AgPt2Se4 (P2/m); HSE06; calculated direct gap Eg^dir 1.15 eV; calculated band gap in the presence of spin-orbit coupling 0.71 eV
Bi8SnGe7Se20 (P3m1); HSE06; calculated energy band gap 0.8 eV
Er5Ge3C (10-12) (P6_3/mcm); r²SCAN; surface energy γ 1.1 J/m²
Ta2Ni3Ga (P6_3/mmc); r2SCAN+rVV10; K0 224 GPa
Pb31FeSe32 (Fmm2); r2SCAN+rVV10; calculated energy band gap 0.3 eV
Zr3CTe (Cmcm); r²SCAN; shear modulus G 72 GPa; elastic modulus 182 GPa
Bi6PuO12 (R-3); r²SCAN; magnetic moment 0.0 μB/atom
Ca2NBr (R-3m); HSE06; calculated energy band gap 3.5 eV
AlB2-type ZrB2 (11-22); LDA; surface energy γ 3.5 J/m²
cryolite-type Na3InF6; r2SCAN+rVV10; E_f -3.0 eV/atom
PrCuSe2 (P21/c), (110) surface; r²SCAN; surface energy γ 0.6 J/m²
In2TeS4 (P42/mcm); r²SCAN; magnetic moment 0.0 μB/atom
CuHg2AlS4 (110) (I-42m); r2SCAN+rVV10; surface energy γ 0.6 J/m²
akimotoite (MgSiO3); r²SCAN; average volume per atom 9 Å3/atom [experiment: volume = 8.75 Å³/atom (diffraction)]
Ag2HgO2 (P43212); r²SCAN (remark: no self-trapped carrier was found); energy gain upon hole self-trapping 0.00 eV
MgPd4Au (131) (Cmmm); RPBE; energy of carbon adsorption with the revised Perdew–Burke–Ernzerhof (RPBE) functional 2.43 eV
Sc3MgPt2 (011) (Pmc2_1); r²SCAN; surface energy γ 1.3 J/m²
Ca2GeO4 (Imma); r2SCAN+rVV10; magnetic moment 0.0 μB/atom
Ti2Ge (Pnma); r²SCAN (remark: the magnetic order is undecided); largest atomic magnetic moment 0.67 μB; magnetic polarization J 0.00 T; absolute spin polarisation at the Fermi level 0.00 %; magnetic energy difference ΔE = E_other − EFM (lowest-energy other order) -3 meV per magnetic atom
BaAu2 (10-12) (P6/mmm); r²SCAN; work function φ 2.9 eV
CaTaO2N (Pna2_1); HSE06; E_f -2.4 eV/atom
CoW7(P2O7)8 (P-1); r2SCAN+U; average volume per atom 13 Å3/atom
β-MgPd3 (Pm-3m), (111) surface; r²SCAN; surface energy γ 1.4 J/m²
hexagonal InGaO3 (P6_3/mmc); NEVPT2; Cr³⁺ ⁴T2 band energy 1.936 eV; energy of the ⁴T1(F) ligand-field band of trivalent chromium 2.93 eV